Calculated properties

Compound, Space group, System, Theory, Remark, Result, lab value
hcp Hf, P63/mmc, -, r²SCAN, -, density of states within about 0.2 eV of the Fermi level 0.697 states/eV per atom; mean Fermi velocity 4.342 10⁵ m/s, -
beta′-AuZn, -, "ε_[111] = -0.5%, uniaxial", MACE-MPA-0 (machine-learned potential), -, volume 16.1 Å³ per atom, unstrained AuZn (Pm-3m): volume 15.48 Å³/atom (diffraction)
tetragonal Al2AsSb, "P-4m2, no. 115", biaxially strained by +0.75% in the (001) plane, GGA-PBEsol, -, bulk modulus 60 GPa, -
rock-salt SrS, Fm-3m, "+4.5% biaxial strain in the (111) plane, other dimensions held", GGA-PBEsol, -, mean distance to the nearest neighbour 3.074 Å; shortest distance from S to its first shell of neighbours 3.074 Å; longest distance from S to its first shell of neighbours 3.074 Å, -
ZB InP, -, -, GGA-PBEsol, -, bulk modulus 67 GPa, bulk modulus 71 GPa (cubic)
tetragonal W3Re, "P42/mmc, no. 131", -, MACE-MPA-0 (machine-learned potential), -, energy of formation 0.16 eV per atom, -
trigonal MgHg2Te3, "P3m1, no. 156", -, GGA-PBEsol, -, calculated smallest direct gap 0.159 eV, -
tetragonal Ta3NbC4, "P4/mmm, no. 123", -, PET-OMAD-S (machine-learned potential), -, volume 11.0 Å³ per atom, -
Y3TlZn2, P-3m1, -, GGA-PBEsol, -, energy of formation -0.38 eV per atom, -
tetragonal Pb2ZnSe2Te, "I4/mmm, no. 139", -, PET-MAD-S 1.6 (machine-learned potential), without LO-TO splitting, top optical phonon 147 cm⁻¹, -
FeAs2, Pnnm, "+3% uniaxial strain along [100], other dimensions held", GGA-PBEsol, -, mean distance to the nearest neighbour 2.347 Å; shortest distance from As to its first shell of neighbours 2.347 Å; longest distance from As to its first shell of neighbours 2.553 Å, -
fluorite-type PtGa2, Fm-3m, -, GGA-PBEsol, -, "elastic constant C44 29.09 GPa; Drude plasma energy (mean over directions) 8.247 eV; resistivity times mean free path, ρλ (mean over directions) 8.103 10⁻¹⁶ Ω m²; Poisson's ratio (Hill average) 0.417; longitudinal speed of sound in a polycrystal 3.863 km/s; transverse speed of sound in a polycrystal 1.459 km/s", -
cubic diamond (C), -, at a pressure of 12 GPa, GGA-PBEsol, -, volume 5.5 Å³ per atom, "C (Fd-3m) at ambient pressure: volume 5.67 Å³/atom (303 K, diffraction)"
tetragonal AlCoCu2, "P4mm, no. 99", -, GGA-PBE, -, net moment 0.04 μB per atom, -
ceria (CeO2), "Fm-3m, no. 225", "+1.5% (001) biaxial strain, out-of-plane dimension fixed", WC, -, "energy relative to the unstrained cell 7.956 meV/atom; mean in-plane stress, positive in tension 6.559 GPa", -
rock-salt CaTe, Fm-3m, -, r²SCAN, -, volume 32.6 Å³ per atom, volume 31.93 Å³/atom (diffraction)
berndtite (SnS2), "P-3m1, no. 164", biaxially strained by -1% in the (0001) plane, LDA (VWN), -, mean electron mass 0.36 electron masses, -
hexagonal MgZnO2, "P-6m2, no. 187", -, CHGNet 0.3.0 (machine-learned potential), -, volume 11.6 Å³ per atom, -
rock salt MgS, "Fm-3m, no. 225", -, GGA-PBEsol, without LO-TO splitting, top optical phonon 244 cm⁻¹, highest zone-centre phonon 240 cm⁻¹ (infrared spectroscopy)
orthorhombic Ga2AlNP2, "Imm2, no. 44", -, SevenNet-l3i5 (machine-learned potential), -, shear modulus (Hill average) 39.15 GPa; Young's modulus (Hill average) 102.1 GPa; Poisson's ratio (Hill average) 0.304; Vickers hardness (empirical estimate) 5.911 GPa; longitudinal speed of sound in a polycrystal 5.909 km/s; transverse speed of sound in a polycrystal 3.138 km/s, -
rock-salt ScSe, Fm-3m, -, GGA-PBE, -, volume 20.6 Å³ per atom, volume 20.09 Å³/atom (diffraction)
cubic NaSbF6, "Fm-3m, no. 225", at a pressure of 6 GPa, GGA-PBEsol, doubtful, hole mass (harmonic mean over directions) 3.735 m_e, -
tetragonal Ga2YN3, "I-4m2, no. 119", -, GGA-PBEsol, -, static permittivity 12.8, -
D022 TaAl3, "I4/mmm, no. 139", -, GGA-PBEsol, -, volume 15.6 Å³ per atom, "volume 15.75 Å³/atom (293 K, diffraction)"
tetragonal Al3P2As, "I-4m2, no. 119", -, GGA-PBEsol, -, static permittivity 10.9, -
half-Heusler TiNiSn, -, -, PW91, -, lowest optical phonon at the zone centre (negative if imaginary) 215.7 cm⁻¹, -
rhombohedral MgZnSe2, "R-3m, no. 166", -, GGA-PBE, -, energy of formation -0.80 eV per atom, -
CuAu-ordered GaAlAs2, "P-4m2, no. 115", -, GGA-PBEsol, doubtful, mean electronic relative permittivity 11.64; long-wavelength refractive index (mean over directions) 3.412, -
tetragonal LiAg, "P4/mmm, no. 123", 3/3 superlattice, r²SCAN, doubtful, density of states within about 0.4 eV of the Fermi level 0.287 states/eV per atom, -
tetragonal InGaN2, "P-4m2, no. 115", -, GGA-PBEsol, -, lattice constant a 3.335 Å; lattice constant c 4.777 Å; density 6.644 g/cm³; mean distance to the nearest neighbour 2.014 Å, -
tetragonal NbAl2Ir, "P4/mmm, no. 123", -, GGA-PBEsol, -, volume 15.0 Å³ per atom, -
cubic Na2S, -, at a pressure of 4 GPa, LDA (VWN), -, mean electron mass 0.28 electron masses, -